Task: estimate the G0W0+BSE result for vacancy-ordered double perovskite rubidium hexachlorostannate(IV) (ε = +2% along [001], all other strain components zero).
Answer: electron–hole binding energy of the lowest direct excitonic state 1.423 eV and index of refraction at 589 nm (excitons included) 1.687
In the lab, unstrained Rb2SnCl6 (Fm-3m) shows a refractive index of 1.665 (powder, at 589 nm, grain immersion in white light).